Computed values

crystal; space group; case; experiment; theory; remark; result
tetragonal AgFeRhF₆; P4₂nm; -; -; PBE+U; -; largest spin moment on one atom 3.790 μB
Na2Cr9O19; C2/m; -; -; r2SCAN; -; largest spin moment on one atom 2.400 μB
CuGaSn2O6; Pmm2; on the lattice of CuInSn2O6; -; HSE03; -; largest spin moment on one atom 0.290 μB
cubic BaSrFeBiO₆; F4̄3m; -; -; revTPSS; not the ground state; largest spin moment on one atom 2.509 μB
cubic Cd₂MnSiO₆; Fm3̄m; -; -; PBEsol; not the ground state; largest spin moment on one atom 2.252 μB
KCrF3; C2/m; -2.4% biaxial strain in the (001) plane, other dimensions held; unstrained KCrF3 (monoclinic perovskite (I112/m), C2/m): ordered moment 3.34 μB (for Cr, 10 K, neutron powder diffraction); PBE; -; "largest spin moment on one atom 3.710 μB; energy relative to the unstrained cell 8.677 meV/atom; mean in-plane stress, positive in tension -3.509 GPa"
cubic CsMoIn₂F₆; Fm3̄m; -; -; mBJ; -; largest spin moment on one atom 2.675 μB
orthorhombic K₂CrMnF₁₀; Pmc2₁; -; -; r2SCAN; -; largest spin moment on one atom 2.800 μB
rhombohedral TiFeO₃; R3c; +1% biaxial strain in the (0001) plane, other dimensions held; unstrained TiFeO3 (R-3): ordered moment 4 μB (for Fe, approximate, neutron diffraction); PBE; -; "largest spin moment on one atom 3.462 μB; energy relative to the unstrained cell 2.230 meV/atom; mean in-plane stress, positive in tension 3.851 GPa"
orthorhombic Li₃CuF₆; Pna2₁; -; -; PBE; -; largest spin moment on one atom 1.068 μB
GdVO4; I41/amd; +2% biaxial strain in the (110) plane; -; HSE06; -; largest spin moment on one atom 6.847 μB
monoclinic LiCo₃O₆; C2/m; -; -; vdW-DF-C09; -; largest spin moment on one atom 0.536 μB
Sc2MnSe4; Fd-3m; -1.5% uniaxial strain along [001]; unstrained Sc2MnSe4 (Fd-3m): ordered moment 3.57 μB (for Mn, 1.25 K, neutron powder diffraction); r2SCAN; -; largest spin moment on one atom 4.338 μB
orthorhombic Ba₂CuCrF₈; Fmmm; -0.75% biaxial strain in the (100) plane; -; PBE; -; "largest spin moment on one atom 3.461 μB; energy relative to the unstrained cell 0.778 meV/atom; mean in-plane stress, positive in tension -0.706 GPa"
rhombohedral CuFeC₂O₆; R3̄; -; -; B3LYP; -; largest spin moment on one atom 3.955 μB
K2CoPdF6; P4/mmm; on the lattice of K2CoNiF6; -; LDA; -; largest spin moment on one atom 2.341 μB
hexagonal manganese telluride; -; -3% biaxial strain in the (0001) plane; unstrained MnTe (NiAs type, P63/mmc): ordered moment 5 μB (for Mn); SCAN; -; largest spin moment on one atom 4.115 μB
trigonal nickel(II) bromide; P3̄m1; started as octahedral (1T); NiBr2 (CdCl2 type, R-3m): ordered moment 2 μB (for Ni); r2SCAN; -; largest spin moment on one atom 1.503 μB
orthorhombic La₄AgCoO₈; Cmmm; -; -; r2SCAN; -; largest spin moment on one atom 1.980 μB
triclinic ordered Ba₀.₂Ca₀.₈VO₃; P1; -; -; PBE+U; -; largest spin moment on one atom 1.000 μB
Ruddlesden-Popper Sr₂MnO₄; -; -; ordered moment 2.42 μB (K2NiF4 type, for Mn, along c, neutron diffraction); LAK; -; largest spin moment on one atom 2.765 μB
monoclinic MnSe₂O₆; P2₁/c; +1.5% uniaxial strain along [001]; -; r2SCAN; -; "largest spin moment on one atom 2.820 μB; energy relative to the unstrained cell 0.392 meV/atom; uniaxial stress, positive in tension 0.777 GPa"
cubic lead iron tantalate; Fm3̄m; +3% uniaxial strain along [111], other dimensions held; unstrained Pb2FeTaO6 (alloy, R3m): ordered moment 3.08 μB (for Fe, 10 K, neutron powder diffraction); PBEsol; not the ground state; "largest spin moment on one atom 4.007 μB; uniaxial stress, positive in tension 7.785 GPa"
trigonal Mn₂BiCl; P3m1; at 6 GPa; -; r2SCAN; -; largest spin moment on one atom 3.938 μB